Formula	Space group	Functional	Remark	Result	experiment
ideal β-cristobalite GeO2	Fd-3m	DFT-r2SCAN	-	mean high-frequency relative permittivity 2.240; static refractive index n(0) averaged over directions 1.497; birefringence (n_e − n_o) 0.000	GeO2 (P42/mnm): electronic permittivity = 4.1 (in the basal plane); GeO2 (hexagonal, P3121): size of the birefringence = 0.04; GeO2 (quartz, P3121): refractive index = 1.735
CsKCd₂Cl₄Br₂	I4/mmm	DFT-PBEsol	doubtful	mean high-frequency relative permittivity 3.689; static refractive index n(0) averaged over directions 1.921; birefringence (n_e − n_o) 0.066	-
Sc₂S₂Te	P3̄m1	DFT-PBEsol	doubtful	mean high-frequency relative permittivity 11.77; isotropic average of the lattice thermal conductivity tensor at room temperature 2.000 W/mK; lattice thermal conductivity perpendicular to the c axis at room temperature 1.779 W/mK; lattice thermal conductivity κ_L along c at room temperature 2.442 W/mK; average κ_L at room temperature (isotopically pure) 2.010 W/mK; static refractive index n(0) averaged over directions 3.430	-
PbZn₃Se₂Te₂	Cm	DFT-r2SCAN	-	mean high-frequency relative permittivity 8.442; static refractive index n(0) averaged over directions 2.905	-
Cs₂MgI₃Cl	Immm	DFT-r2SCAN	-	mean high-frequency relative permittivity 3.081; static refractive index n(0) averaged over directions 1.755	-
Rb₂SrSn₂Se₄	C2/m	DFT-r2SCAN	doubtful	mean high-frequency relative permittivity 6.426; static refractive index n(0) averaged over directions 2.535	-
Cs₂Rb₂AuIBr₂	Cmmm	DFT-r2SCAN	-	mean high-frequency relative permittivity 2.741; static refractive index n(0) averaged over directions 1.656	-
LiCa₄B₃N₆	Im3̄m	DFT-PBEsol	-	mean high-frequency relative permittivity 4.532; static refractive index n(0) averaged over directions 2.129; birefringence (n_e − n_o) 0.000	-
B₄N₃P	Cm	DFT-PBEsol	doubtful	mean high-frequency relative permittivity 6.988; static refractive index n(0) averaged over directions 2.643	-
CsYZnSe₃	Cmcm	DFT-PBEsol	-	mean high-frequency relative permittivity 5.693; static refractive index n(0) averaged over directions 2.386	-
Sr₄AsBiO	I4mm	r2SCAN+D3(BJ)	-	mean high-frequency relative permittivity 7.353; static refractive index n(0) averaged over directions 2.712	-
Cs2CdZn2O4	C2/m	DFT-PBEsol	-	mean high-frequency relative permittivity 4.425; static refractive index n(0) averaged over directions 2.103	-
BaC₂N₂Se₂	C2/c	DFT-r2SCAN	-	mean high-frequency relative permittivity 3.354; static refractive index n(0) averaged over directions 1.831	-
Sb₂O₅	Fdd2	r2SCAN+D3(BJ)-ATM	-	mean high-frequency relative permittivity 3.903; static refractive index n(0) averaged over directions 1.976	Sb2O5 (phase not stated): refractive index = 2 (mean index)
RbAgZnS₂	C2/c	r2SCAN+D3(BJ)-ATM	-	mean high-frequency relative permittivity 5.175; static refractive index n(0) averaged over directions 2.275	-
Cs2Li4BiSb	Pmm2	DFT-r2SCAN	doubtful	mean high-frequency relative permittivity 6.034; static refractive index n(0) averaged over directions 2.456	-